* GeAsSe, sheet: DFT (r2SCAN) (remark: without LO-TO splitting) highest phonon wavenumber at q = 0 (without LO–TO splitting) 329 cm^-1
* GaSbSe2Te in R3m: PBE+D3(BJ) (remark: without LO-TO splitting) highest phonon wavenumber at q = 0 (without LO–TO splitting) 205 cm^-1
* tetragonal TlAl2CSb in P4mm: DFT (LDA) (remark: without LO-TO splitting) highest phonon wavenumber at q = 0 (without LO–TO splitting) 662 cm^-1
* SiGeC2 in P-6m2, -2.25% biaxial strain in the (10-10) plane: rev-vdW-DF2 (remark: without LO-TO splitting) highest phonon wavenumber at q = 0 (without LO–TO splitting) 941 cm^-1
* monoclinic SiGe in P2_1/m, +1% biaxial strain in the (001) plane: DFT (r2SCAN) (remark: without LO-TO splitting) highest phonon wavenumber at q = 0 (without LO–TO splitting) 486 cm^-1 [experimental value: Si0.5Ge0.5 (diamond-type random alloy, Fd-3m): highest zone-centre phonon 490 cm⁻¹ (film, 300 K, Raman scattering)]
* Hf3Ge3N8 in Imm2: DFT (PBEsol) (remark: without LO-TO splitting) highest phonon wavenumber at q = 0 (without LO–TO splitting) 860 cm^-1
* orthorhombic bismuthyl bromide (BiOBr) in Pnma, +2.25% biaxial strain in the (001) plane, other dimensions held: DFT (PBEsol) (remark: without LO-TO splitting) highest phonon wavenumber at q = 0 (without LO–TO splitting) 481 cm^-1
* tetragonal TaTiN2 in P4/mmm, +2.4% biaxial strain in the (001) plane: CHGNet 0.3.0 (machine-learned potential) (remark: without LO-TO splitting) highest phonon wavenumber at q = 0 (without LO–TO splitting) 328 cm^-1
* cubic Hf3Ag in Pm-3m: DFT (PBEsol) (remark: without LO-TO splitting) highest phonon wavenumber at q = 0 (without LO–TO splitting) 162 cm^-1
* C15 LaNi2 in Fd-3m, -3% biaxial strain in the (001) plane: DFT (PBE) (remark: without LO-TO splitting) highest phonon wavenumber at q = 0 (without LO–TO splitting) 231 cm^-1
* tetragonal Pt4AgZnIn2 in P4/mmm: PET-OMat-S (machine-learned potential) (remark: without LO-TO splitting) highest phonon wavenumber at q = 0 (without LO–TO splitting) 185 cm^-1
* naquite (iron monosilicide), -1.6% uniaxial strain along [111]: DFT (PBEsol) (remark: without LO-TO splitting) highest phonon wavenumber at q = 0 (without LO–TO splitting) 496 cm^-1 [experimental value: unstrained FeSi (cubic B20, P213): highest zone-centre phonon 454 cm⁻¹ (single crystal, 4 K, far-infrared reflectivity)]
* monoclinic Sn6Pb2SSe5Te2 in Pm: PET-OMat-S (machine-learned potential) (remark: without LO-TO splitting) highest phonon wavenumber at q = 0 (without LO–TO splitting) 233 cm^-1
* monoclinic Na2Be2O3 in P2_1/c, +1.12% shear strain between [001] and [010]: DFT (PBEsol) (remark: without LO-TO splitting) highest phonon wavenumber at q = 0 (without LO–TO splitting) 822 cm^-1
* monoclinic Sc2GeSiO7 in Cm: MACE-MPA-0 (machine-learned potential) (remark: without LO-TO splitting) highest phonon wavenumber at q = 0 (without LO–TO splitting) 1013 cm^-1
* tetragonal La2GaScO6 in P4/mmm: MACE-MPA-0 (machine-learned potential) (remark: without LO-TO splitting) highest phonon wavenumber at q = 0 (without LO–TO splitting) 711 cm^-1
* Heusler LiPd2Ge in Fm-3m: DFT (r2SCAN) (remark: without LO-TO splitting) highest phonon wavenumber at q = 0 (without LO–TO splitting) 394 cm^-1
* orthorhombic Al3PAs2 in Imm2: PET-OMat-S (machine-learned potential) (remark: without LO-TO splitting) highest phonon wavenumber at q = 0 (without LO–TO splitting) 409 cm^-1
* trigonal MgZn3O4 in P3m1, +2.4% biaxial strain in the (11-20) plane: rigid-ion Morse (force field) (remark: without LO-TO splitting) highest phonon wavenumber at q = 0 (without LO–TO splitting) 664 cm^-1
* Ga7As3Sb4 in Cm: PET-OMAD-S (machine-learned potential) (remark: without LO-TO splitting) highest phonon wavenumber at q = 0 (without LO–TO splitting) 244 cm^-1
* orthorhombic WMoO6 in Pmm2: PET-OMat-S (machine-learned potential) (remark: without LO-TO splitting) highest phonon wavenumber at q = 0 (without LO–TO splitting) 917 cm^-1
* AlBNAs in P-6m2: PBE+D3(BJ) (remark: without LO-TO splitting) highest phonon wavenumber at q = 0 (without LO–TO splitting) 947 cm^-1
* monoclinic MgZn6O7 in C2/m: MACE-MPA-0 (machine-learned potential) (remark: without LO-TO splitting) highest phonon wavenumber at q = 0 (without LO–TO splitting) 514 cm^-1
* rhombohedral InFeO3 in R32: SevenNet-0 (machine-learned potential) (remark: without LO-TO splitting) highest phonon wavenumber at q = 0 (without LO–TO splitting) 581 cm^-1
* monoclinic Hf2Ti3CN4 in C2/m: PET-OMat-S (machine-learned potential) (remark: without LO-TO splitting) highest phonon wavenumber at q = 0 (without LO–TO splitting) 698 cm^-1
* orthorhombic ZrTaSiGe in Pmm2: PET-OMat-S (machine-learned potential) (remark: without LO-TO splitting) highest phonon wavenumber at q = 0 (without LO–TO splitting) 332 cm^-1
* hexagonal CaAuAs in P6_3/mmc, -1% biaxial strain in the (10-10) plane: PET-OMat-S (machine-learned potential) (remark: without LO-TO splitting) highest phonon wavenumber at q = 0 (without LO–TO splitting) 210 cm^-1
* Co2AuCu3Sn6 in P312: MACE-MPA-0 (machine-learned potential) (remark: without LO-TO splitting) highest phonon wavenumber at q = 0 (without LO–TO splitting) 219 cm^-1
* trigonal GaAl2P3 in P3m1: GFN1-xTB (tight binding) (remark: without LO-TO splitting) highest phonon wavenumber at q = 0 (without LO–TO splitting) 390 cm^-1
* w-indium mononitride, at 4.5 GPa: PBE+D3(BJ) (remark: without LO-TO splitting) highest phonon wavenumber at q = 0 (without LO–TO splitting) 580 cm^-1 [experimental value: InN (F-43m): highest zone-centre phonon 457 cm⁻¹ (film, Raman scattering)]
* monoclinic aluminum orthotantalate (AlTaO4) in C2/m: DFT (PBEsol) (remark: without LO-TO splitting) highest phonon wavenumber at q = 0 (without LO–TO splitting) 943 cm^-1
* tetragonal Ta2V2TiC5 in I4/mmm: SevenNet-l3i5 (machine-learned potential) (remark: without LO-TO splitting) highest phonon wavenumber at q = 0 (without LO–TO splitting) 729 cm^-1